(As4S4)(S8)4 (C222)
functional: r²SCAN+rVV10
volume: 26.9 Å³/atom

Ir4Si3Sb (P21/c, #14)
functional: DFT (r2SCAN)
volume: 15.4 Å³/atom

LiLa5Si4ON10 (P1, #1)
functional: DFT (r2SCAN)
volume: 13.7 Å³/atom

Zr8Pb5C6 (P2/m, #10)
functional: DFT (r2SCAN)
volume: 19.2 Å³/atom

NaLi2NbSi4O12 (C2, #5)
functional: DFT (r2SCAN)
volume: 11.3 Å³/atom

cubic perovskite CsHgF3 (Pm-3m)
functional: DFT (r2SCAN)
volume: 19.3 Å³/atom
lab value: volume 19.09 Å³/atom (diffraction)

ZrIr (P21/m, #11)
functional: DFT (r2SCAN)
volume: 18.1 Å³/atom
lab value: ZrIr (Pm-3m): volume 18.26 Å³/atom (diffraction)

Be9(SeO5)(SeO4)8 (P1, #1)
functional: hybrid DFT (HSE06)
volume: 13.4 Å³/atom

CaYSbTe (P4/mmm, #123)
functional: r²SCAN+rVV10
volume: 30.6 Å³/atom

Hf4Tl2C3 (C2/m, #12)
functional: DFT (r2SCAN)
volume: 16.4 Å³/atom

NiAlSi (F-43m, #216)
functional: DFT (r2SCAN)
volume: 13.7 Å³/atom

BeAl2SiN4 (I-42m)
functional: hybrid DFT (HSE06)
volume: 9.4 Å³/atom

Sc4Se3SCl4 (P3m1, #156)
functional: r²SCAN+D4
volume: 24.7 Å³/atom

BeGeAs2 (I-42d)
functional: DFT (r2SCAN)
volume: 19.8 Å³/atom

RbK2PrV2O8 (C2/m, #12)
functional: DFT (r2SCAN)
volume: 17.6 Å³/atom

dysprosium oxide fluoride (R-3m, #166)
functional: DFT (r2SCAN)
volume: 13.0 Å³/atom

Cs5Cd4As2Te2I3 (P4/mmm)
functional: DFT (r2SCAN)
volume: 39.0 Å³/atom

Zr3Co4Si4 (I4/mmm, #139)
functional: DFT (r2SCAN)
volume: 14.2 Å³/atom

Ca3Zn3Al10Te20 (P1, #1)
functional: DFT (r2SCAN)
volume: 31.6 Å³/atom

Mg3NiO4 (Cmmm, #65)
functional: r²SCAN+U
volume: 9.2 Å³/atom

PtRhSe2Cl2 (P21/m, #11)
functional: rev-vdW-DF2
volume: 21.6 Å³/atom

Li2NiAl (F-43m, #216)
functional: DFT (r2SCAN)
volume: 12.7 Å³/atom

TlZr4Te5 (P3m1)
functional: r²SCAN+rVV10
volume: 26.1 Å³/atom

SrMg15As8N24 (P1), no spin
functional: r²SCANh
volume: 12.2 Å³/atom

YbSiN2 (I-42d)
functional: DFT (r2SCAN)
volume: 12.0 Å³/atom

EuYPd6 (P4/mmm, #123)
functional: DFT (r2SCAN)
volume: 17.5 Å³/atom

Nb7V8AsO32 (P1, #1)
functional: r²SCAN+U
volume: 10.7 Å³/atom

Ca16YCu31O64 (P1)
functional: r²SCAN+U
volume: 11.0 Å³/atom

InGaSb2 (I-42d)
functional: HSE06+D3
volume: 30.3 Å³/atom

LaNiBH (P4/nmm, #129)
functional: DFT (r2SCAN)
volume: 13.7 Å³/atom

K47Mg8Cd2I63 (Pmm2)
functional: r²SCAN+rVV10
volume: 44.6 Å³/atom

Mg3Zn15Ge2F40 (P-1, #2)
functional: hybrid DFT (HSE06)
volume: 12.0 Å³/atom